Computed values

crystal; symmetry; method; bulk modulus B [GPa]; measured
hexagonal GaFe₂La; P6₃/mmc, no. 194; hybrid DFT (HSE06); 68; -
tetragonal Ga₃CuAs₂Se₂; P4̄m2, no. 115; DFT (PBEsol); 69; -
hexagonal AuAgAl₂O₄; P6̄m2, no. 187; SevenNet-l3i5 (machine-learned potential); 160; -
TiS2; Pa-3; rev-vdW-DF2; 108; TiS2 (P-3m1): bulk modulus = 45.9 GPa (by x-ray diffraction under pressure)